Simulation summary

Crystal & Space group & Case & observed & Method & Remark & Result \\
\hline
AlGaCu & P4/nmm & - & - & PET-MAD-S 1.6 (machine-learned potential) & - & lowest zone-center optical phonon frequency (negative if imaginary) 117.8 cm⁻¹ \\
Sn$_{2}$Ir & Fm$\bar{3}$m & - & - & HSE06 & - & average DOS within approximately ±0.4 eV of the Fermi level 0.390 states/eV per atom \\
Tl$_{2}$ZnSiSe$_{4}$ & I$\bar{4}$2m & - & - & PET-OMat-S (machine-learned potential) & without LO-TO splitting & ω$_{max}$(Γ) 396 cm⁻¹ \\
Cu$_{3}$K$_{3}$P$_{2}$ & R$\bar{3}$m & P = 2 GPa & - & DD-PBE0 & - & calculated minimum direct band gap 2.153 eV \\
NiZr$_{2}$Sb & Amm2 & - & - & r²SCAN+rVV10 & - & average DOS within approximately ±0.2 eV of the Fermi level 0.924 states/eV per atom; average Fermi velocity 2.317 10⁵ m/s \\
NiCoLaAs$_{2}$ & F222 & - & - & PBEsol+SOC & - & average DOS within approximately ±0.4 eV of the Fermi level 0.833 states/eV per atom; largest on-site spin moment 0.493 μ_B; maximum absolute site-resolved orbital moment m$_{orb}$ 0.062 μ_B \\
In2SnPb & I-4m2 & +2% uniaxial strain along [010] & - & PBEsol+D3(BJ) & doubtful & average Fermi velocity 9.663 10⁵ m/s \\
In$_{7}$As$_{2}$Bi$_{5}$ & R3m & - & - & r²SCAN & - & formation energy -0.13 eV/atom \\
MoN & P63/mmc & -2.4% biaxial strain in the (10-10) plane & unstrained MoN (P63mc): volume = 10.01 Å³/atom (diffraction) & PET-OMAD-S (machine-learned potential) & - & V/N 9.6 Å^3/atom \\
CuNi$_{3}$ & R$\bar{3}$m & - & - & PBEsol+SOC & - & magnetic moment per atom 0.39 μB per atom \\
Ag$_{3}$Hg$_{2}$ & C2/m & - & - & HSE06 & - & V/N 19.3 Å^3/atom \\
TiHfSi$_{2}$O$_{8}$ & I$\bar{4}$m2 & - & - & SG4 & - & V/N 10.2 Å^3/atom \\
MgSiSb2 & I-42d & - & - & GGA-PBEsol & - & c$_{33}$ 54.69 GPa; c$_{44}$ 27.51 GPa; Poisson's ratio ν$_{H}$ in the Hill approximation 0.321; longitudinal wave velocity of the polycrystalline aggregate 4.211 km s⁻¹; transverse wave speed c$_{T}$ in a polycrystalline solid 2.164 km s⁻¹; θ$_{D}$ from the mean sound velocity 232.2 K \\
Cu$_{2}$Ni & I4/mmm & - & - & HSE06 & - & V/N 11.4 Å^3/atom \\
Ca$_{4}$S$_{3}$Se & P4/mmm & P = 0.5 GPa & - & GGA-PBEsol & - & lowest zone-center optical phonon frequency (negative if imaginary) 73.31 cm⁻¹; average high-frequency dielectric constant 5.391; isotropically averaged refractive index n(λ → ∞) 2.322; refractive index difference n$_{e}$ − n$_{o}$ -0.004 \\
BiSb3Te6 & Pm & - & - & r²SCAN+D3(BJ) & - & hole conductivity effective mass (directional harmonic mean) 0.107 mₑ; Γ-point frequency of the computational cell's topmost phonon branch 168.0 cm⁻¹; mixing energy relative to Sb$_{2}$Te$_{3}$ and Bi$_{2}$Te$_{3}$ in the R$\bar{3}$m structure 1.641 meV atom⁻¹ \\